DFT results

Compound & Symmetry & System & Method & Remark & Highest optical phonon frequency at Γ [cm-1] & measured \\
\hline
B2 CoFe & - & - & PBE & without LO-TO splitting & 253 & - \\
Si$_{5}$C$_{4}$Ge & I-4, no. 82 & +1% biaxial strain parallel to (001) & PBE & without LO-TO splitting & 733 & - \\
HfSiC$_{2}$ & P3m1, no. 156 & -1% biaxial strain parallel to (11-20) & PBE & without LO-TO splitting & 854 & - \\
CrTa$_{3}$N$_{4}$ & R-3m, no. 166 & - & MACE-MPA-0 (machine-learned potential) & without LO-TO splitting & 540 & - \\
ScAlN$_{2}$ & P3m1, no. 156 & at the lattice parameters of GaAlN$_{2}$ & r2SCAN & without LO-TO splitting & 801 & - \\
zinc monoxide (ZnO) & - & -1% [11-20] uniaxial strain & Tersoff (force field) & without LO-TO splitting & 676 & ZnO (P63mc): highest zone-centre phonon 552 cm⁻¹ (the silent B1 mode, at 10 K, by inelastic neutron scattering, on a single crystal) \\
LuScB$_{2}$S$_{6}$ & R-3, no. 148 & - & PET-OMat-S+D3(BJ) (machine-learned potential) & without LO-TO splitting & 833 & - \\
GaAl$_{2}$B$_{2}$N$_{5}$ & R3m, no. 160 & - & PBE & without LO-TO splitting & 1132 & - \\
RuPd$_{2}$Co$_{3}$Si$_{3}$ & Amm2, no. 38 & - & PET-OMat-S (machine-learned potential) & without LO-TO splitting & 405 & - \\
B2 AuMg & Pm-3m, no. 221 & - & r2SCAN & without LO-TO splitting & 199 & - \\
tungsten mononitride (WN) & P6$_{3}$mc, no. 186 & - & PBEsol & without LO-TO splitting & 731 & - \\
GeBiSbTe4 & I-4m2 & - & SevenNet-0 (machine-learned potential) & without LO-TO splitting & 104 & - \\
InAlO$_{3}$ & - & nanosheet & PBE & without LO-TO splitting & 651 & - \\
ceria (cerium(IV) oxide) & Fm-3m, no. 225 & +2% [110] uniaxial strain & r2SCAN & without LO-TO splitting & 439 & unstrained CeO2 (cubic fluorite, Fm-3m): highest zone-centre phonon 462 cm⁻¹ (powder, Raman spectroscopy) \\
wurtzite cadmium(II) selenide & P6$_{3}$mc, no. 186 & - & PBEsol & without LO-TO splitting & 185 & - \\
SiGe & P3m1, no. 156 & uniaxially strained by +3.6% along [11-20], zero transverse strain & GFN1-xTB (tight binding) & without LO-TO splitting & 404 & Si0.5Ge0.5 (diamond-type random alloy, Fd-3m): highest zone-centre phonon 490 cm⁻¹ (film, 300 K, Raman scattering) \\